Mg3Ti5C2O4 (space group P3m1); r2SCAN meta-GGA; formation energy: -1.98 eV/atom
BaAg2CuTe3 (space group P21/m, No. 11); r2SCAN meta-GGA; spin polarisation of the current, negative for the minority spin: 0.0 %; highest plasma frequency of any direction: 4.28 eV; resistivity times mean free path: 56.3 10⁻¹⁶ Ω m²; resistivity times mean free path, along the best axis: 36.3 10⁻¹⁶ Ω m²; Fermi velocity: 13.31 10⁵ m/s
CdSb2S3Br2 (space group C2/m); r²SCAN+D4; computed band gap: 1.72 eV
Mn3WO6 (space group R3); r²SCAN+U; density: 6.41 g/cm³; energy above competing phases: 9 meV/atom
LiZr2Te2S (space group R-3m, No. 166); HSE06 hybrid DFT; density: 6.00 g/cm³
TeO2 (tellurium dioxide) (space group Pnma, No. 62); r²SCAN+rVV10; density: 6.24 g/cm³; energy above competing phases: 69 meV/atom; cohesive energy: 3.79 eV/atom [expt.: TeO2 (P41212): density 5.89 g/cm³ (288 to 298 K), cohesive energy 3.57 eV per atom (heats of formation)]
Sr5Tl4I2 (space group I4/mmm, No. 139); r²SCAN+rVV10; magnetic moment: 0.00 μB/atom
RbNbMoO6 (space group P2, No. 3); r2SCAN meta-GGA; volume: 14.0 Å³/atom
weberite-type La3TaO7; DD-RSH-CAM with spin-orbit coupling; computed band gap: 6.13 eV [expt.: band gap 4.6 eV (orthorhombic weberite)]
KMgRhF6 (space group F-43m); HSE06 hybrid DFT; computed band gap: 4.07 eV
BaPbTi2O6 (space group P4mm, No. 99); HSE06 hybrid DFT; computed least direct gap: 3.83 eV; density: 6.55 g/cm³; energy above competing phases: 19 meV/atom
Cs3AgO2 (space group P42/mnm, No. 136); r2SCAN meta-GGA; magnetic moment: 0.00 μB/atom
BaPbSn4 (space group P6/mmm, No. 191), wavelength: 800, thickness: 10; DFT (PBEsol); least plasma energy over polarisations: 4.02 eV; ratio of the second-greatest to the greatest of the three principal plasma energies: 1; reflectance at 800 nm: 71 %; plasmonic quality −ε1/ε2 at 800 nm: 0.61; lightness L*: 88; redness a*: -1
Pt3P2S8 (space group P-3m1, No. 164); G0W0@r²SCAN; least direct gap by G0W0 from r2SCAN: 3.12 eV; excess of the least direct gap over the band gap by G0W0 from r2SCAN: 0.03 eV
NbPd3In2 (space group P4/mmm); r2SCAN meta-GGA; density: 10.46 g/cm³; energy above competing phases: 75 meV/atom; cohesive energy: 4.35 eV/atom; states at Fermi level: 0.56 per eV per atom
ferroelectric cesium dihydrogen phosphate; r²SCAN+rVV10; density: 3.39 g/cm³; energy above competing phases: -15 meV/atom; cohesive energy: 4.55 eV/atom [expt.: CsH2PO4 (P21/m): density 3.304 g/cm³ (298 K)]
KHgF3 (space group R3c, No. 161); optB86b-vdW; volume: 17.6 Å³/atom [expt.: KHgF3 (Cmmm): volume 17.15 Å³/atom (diffraction)]
MgNiZnGe (space group F-43m, No. 216); r2SCAN meta-GGA; density: 6.44 g/cm³; cohesive energy: 2.90 eV/atom; states at Fermi level: 0.264 per eV per atom
RbZnP (space group P63/mmc, No. 194); r2SCAN meta-GGA; formation energy: -0.55 eV/atom
CsAuTe (space group P-6m2, No. 187); HSE06 hybrid DFT; computed band gap: 0.00 eV
LiYPt2 (space group Fm-3m, No. 225), wavelength: 633, thickness: 10; DFT (PBEsol); yellowness b*: 15; chroma C*: 15; share of sunlight that a flat surface absorbs: 29 %; transmittance of daylight through a film 10 nm thick: 39 %; width of the hyperbolic range of photon energy: 0.00 eV; contrast of the reflectance between polarisations at 633 nm: 0 points
KInBr2 (space group R-3m, No. 166); r²SCAN+rVV10; computed Kane energy of the transition across the least direct gap: 1.72 eV
GaSCl (space group Pnma, No. 62); HSE06 hybrid DFT; computed band gap: 4.20 eV
stannite copper cadmium tin sulfide; r2SCAN meta-GGA; hole mass in the heaviest direction: 1.01 mₑ; holes' distance to the next band at their edge: 0.02 eV; electrons' least distance to the next band, among the states near their edge: 1.90 eV; holes' least distance to the next band, among the states near their edge: 0.00 eV; mean mass of the heavier carrier: 0.90 mₑ